Calculated properties

Task: estimate the OFR2 result for tetragonal Pb2C (space group #119).
Answer: volume per atom 24.6 Å³ per atom

Task: estimate the GGA-PBEsol result for Au2In2Te3Se (space group P1).
Answer: volume per atom 28.6 Å³ per atom

Q: What does vdW-DF-C09 give for rhombohedral H6O2ICl (space group #160) (remark: doubtful: it relaxed to a cell whose proportions differ from the given one's by over 8%)?
A: The volume per atom is 12.5 Å³ per atom.

Task: estimate the SCAN result for D022 TaAl3 (space group I4/mmm) (+1% biaxial strain in the (001) plane).
Answer: volume per atom 15.7 Å³ per atom
Measurements on unstrained TaAl3 (I4/mmm) find a volume of 15.75 Å³/atom (293 K, diffraction).

Task: estimate the SG4 result for Nb6MoZn (space group I4/mmm).
Answer: volume per atom 16.9 Å³ per atom

Task: estimate the GGA-PBEsol result for tetragonal silver aluminium selenide (space group #115).
Answer: volume per atom 24.0 Å³ per atom
In experiments on AgAlSe2 (I-42d), the volume is 23.83 Å³/atom (diffraction).

Q: What does optB86b-vdW give for tetragonal Zn2AgMg (space group #139)?
A: The volume per atom is 16.2 Å³ per atom.

Task: estimate the LDA result for monoclinic Al2CuAgS2Te2 (space group #5).
Answer: volume per atom 23.0 Å³ per atom

Task: estimate the LDA result for orthorhombic Cu2BaSi2N (space group #69).
Answer: volume per atom 15.9 Å³ per atom

Q: What does r²SCAN give for tetragonal NiRhCaSi2 (space group #119)?
A: The volume per atom is 15.8 Å³ per atom.

Q: What does PBEsol+D3(BJ) give for GaAlP2 (space group P-4m2) (-1.5% uniaxial strain along [100])?
A: The volume per atom is 19.9 Å³ per atom.

Task: estimate the r²SCAN+rVV10 result for orthorhombic FeV5 (space group #65).
Answer: volume per atom 12.4 Å³ per atom

Task: estimate the GGA-PBEsol result for Hf2ZrAl (space group P4/mmm).
Answer: volume per atom 19.9 Å³ per atom

Q: What does r²SCAN give for cubic SnCa6S8 (space group #225)?
A: The volume per atom is 24.3 Å³ per atom.

Task: estimate the HSE06 result for Ni5In (space group P-62m) (remark: doubtful).
Answer: volume per atom 12.5 Å³ per atom

Task: estimate the LDA result for tetragonal CuAgTi2 (space group #99).
Answer: volume per atom 14.6 Å³ per atom